Computed values

Q: What does DFT (r2SCAN) give for ZrZnGe in I4/mmm, tetragonal?
A: The transport spin polarization (negative if minority spins dominate) is 0.0 %.

Q: What does hybrid DFT (HSE06) give for MgSe2 in Pnnm?
A: The calculated energy band gap is 2.02 eV.

Q: What does DFT (r2SCAN) give for LiMgCoAl3 in P3m1?
A: The volume per atom is 14.2 Å³ per atom.

Q: What does r2SCAN, of the electrons alone, at long wavelengths give for BaNdO(BO3) in P-6m2?
A: The index of refraction is 1.868 and the Δn is 0.035.

Task: estimate the DFT-PBE result for LuSeF in Cmcm.
Answer: volume per atom 21.2 Å³ per atom

Task: estimate the G0W0@HSE06 result for Mg4ScO4N in I4/mmm (start: HSE06).
Answer: lowest direct QP gap from one-shot GW starting from HSE06 2.99 eV and Eg^dir − Eg (HSE06+G0W0) 0.00 eV

Task: estimate the DFT (r2SCAN) result for Ag3Sn in P6_3/mmc, hexagonal.
Answer: volume per atom 18.9 Å³ per atom
Measurements on Ag3Sn (Pmmn) find a volume of 18.49 Å³/atom (diffraction).

Task: estimate the DFT (r2SCAN) result for Chevrel phase NaMo6S8.
Answer: solar absorption efficiency of a flat surface 62 %, luminous transmittance in daylight (200 nm film) 0.0 %, second-highest principal plasma energy divided by the highest 0.81, spectral reflectance at 555 nm 37 %, plasmonic figure of merit −ε′/ε″ at 555 nm 0.00 and variation of reflectance R with polarisation at 555 nm 6 points

Task: estimate the G0W0@r2SCAN result for Mg2TiO4 in Cmmm.
Answer: minimum direct G0W0 band gap (r2SCAN starting point) 5.59 eV and difference between the direct and fundamental band gaps (G0W0 from r2SCAN) 0.12 eV

Task: estimate the DFT (r2SCAN) result for SrSn2As2 in R-3m, rhombohedral (temperature: 600, doping: 20).
Answer: Fermi surface complexity factor at 600 K for an electron concentration of 10²⁰ cm⁻³ 9.6, n-type power factor anisotropy at 600 K (best-axis peak over worst-axis value at the same doping) 3.5, Fermi surface complexity factor at 600 K for a hole concentration of 10²⁰ cm⁻³ 2.0, peak σS² along the most favourable axis relative to σS² along the least favourable axis at equal p-type doping (600 K) 2.0 and two-signed Seebeck coefficient at 600 K 0 μV/K

Q: What does PBEsol, with the gap widened to HSE06's give for Au2S in Pbcm, orthorhombic (carriers: holes)?
A: The optical dielectric constant ε∞ with the gap opened to match HSE06 is 7.8 and the total (electronic + ionic) dielectric constant with the gap shifted to that of HSE06 is 7.9.

Q: What does DFT (r2SCAN) give for Rb2TlGe3F9 in P3c1, trigonal?
A: The formation energy per atom is -2.45 eV per atom.

Q: What does DFT-PBEsol give for LiPbCl3 in Cmcm, orthorhombic?
A: The volume per atom is 21.8 Å³ per atom.

Q: What does DFT-PBEsol give for VCrB4 in R3m, rhombohedral?
A: The volume per atom is 7.9 Å³ per atom.

Task: estimate the r2SCAN+rVV10 with independent particles and HSE06's gap, where absorption reaches 1 per μm result for SnAs2Te3I2 in R-3m, rhombohedral (remark: by direct transitions alone, 0.09 eV above the indirect gap).
Answer: absorption onset (α = 1 μm⁻¹) 0.95 eV

Task: estimate the HSE06+D3 result for MoTe2 in R3m, rhombohedral.
Answer: calculated smallest direct band-gap energy Eg,dir 1.66 eV, theoretical density 8.43 g/cm^3 and decomposition energy (negative if stable) 8 meV/atom
Experiment gives MoTe2 (P63/mmc) a density of 7780 kg/m³. Experiment gives MoTe2 (P63/mmc) a smallest direct gap of 1.03 eV (room-temperature photoluminescence).

Task: estimate the r2SCAN+rVV10 result for Au2O(SeO3)2 in Pba2.
Answer: magnetization M 0.00 Bohr magnetons per atom

Q: What does hybrid DFT (HSE06) give for Zn3PIBr2 in Pm, monoclinic?
A: The calculated energy band gap is 2.83 eV.

Task: estimate the an optimally tuned hybrid (PBE-based) result for KAuTe2 in P4/mbm, tetragonal.
Answer: tuned fraction of short-range exact exchange 24.6 % and quadratic spread of the Wannier function used to tune the functional 3.54 Å²

Q: What does r2SCAN+rVV10 give for Ba3Sb2Te4F4 in P3m1, trigonal?
A: The volume per atom is 28.3 Å³ per atom.

Task: estimate the DFT (r2SCAN) result for KY(SeO3)2 in Pnma, orthorhombic.
Answer: formation energy per atom -1.94 eV per atom

Q: What does DFT (r2SCAN) give for BaGaH5 in R32?
A: The magnetization M is 0.00 Bohr magnetons per atom.

Task: estimate the hybrid DFT (HSE06) result for Sc2Se3 in Fddd, orthorhombic.
Answer: calculated smallest direct band-gap energy Eg,dir 1.48 eV, theoretical density 4.48 g/cm^3 and decomposition energy (negative if stable) -120 meV/atom
Experiment gives it a band gap of 2.13 eV and a density of 4.55 g/cm³ (Sc2S3 type, orthorhombic, 298 K).

Q: What does DFT (r2SCAN) give for LiHBrCl in Pmn2_1, orthorhombic?
A: The theoretical density is 2.67 g/cm^3, the decomposition energy (negative if stable) is 24 meV/atom and the atomisation energy per atom is 2.78 eV per atom.

Q: What does DFT (r2SCAN) give for CaMgRhH6 in F-43m, cubic?
A: The magnetization M is 0.00 Bohr magnetons per atom.

Task: estimate the DFT (LDA) result for Sc2Ru6C in Fm-3m, cubic.
Answer: volume per atom 13.4 Å³ per atom

Task: estimate the DFT (r2SCAN) result for LiSr3NbN4 in Pnna, orthorhombic.
Answer: magnetization M 0.00 Bohr magnetons per atom

Task: estimate the DFT (r2SCAN) result for BaPd3Tl2 in P6mm, hexagonal.
Answer: r2SCAN resistivity of a square wire of width 8 nm at 300 K 12.0 μΩ·cm

Task: estimate the PBEsol, at 300 K with vibrations result for Pa5SnSb3 in P6_3/mcm, hexagonal.
Answer: PBEsol volume at 300 K including vibrational effects 25.04 Å³ per atom

Task: estimate the DFT (r2SCAN) result for ordered BaSn0.5Ge0.5O3 in Fm-3m, cubic.
Answer: electron density-of-states effective mass 0.15 m_0, lightest principal electron mass 0.16 m_0, maximum directional electron effective mass 0.16 m_0, energy of the next band above the CBM at the same k-point, relative to the CBM 4.92 eV, valence-band DOS effective mass 6.33 m_0 and minimum eigenvalue of the hole effective-mass tensor 1.88 m_0

Q: What does DFT (r2SCAN) give for melilite-type Ca2ZnSi2O7?
A: The formation energy per atom is -3.00 eV per atom.

Task: estimate the hybrid DFT (HSE06) result for sulvanite-type Cu3NbSe4.
Answer: calculated energy band gap 2.16 eV
Measurements on Cu3NbSe4 (P-43m) find a band gap of 2.14 eV (powder, optical absorption).